Task: estimate the PBE0 result for spinel tin nitride (Fd-3m, #227).
Answer: calculated bandgap 2.4 eV
As measured, it has a band gap of 1.55 eV (γ, spinel).

Q: What does MS2 give for gaspéite (nickel carbonate)?
A: The Ni spin moment is 1.66 μB.
Measurements on NiCO3 (R-3c) find an ordered moment of 1.9 μB (for Ni, at 4.5 K, by neutron diffraction, on a powder).

Task: estimate the r2SCAN+D4 result for infinite-layer LaNiO2.
Answer: formation energy per atom -2.5 eV per atom

Q: What does vdW-DF-cx give for BaAg2SnS4 (I222)?
A: The calculated bandgap is 0.3 eV.
As measured, it has a band gap of 1.88 eV (orthorhombic, single crystal).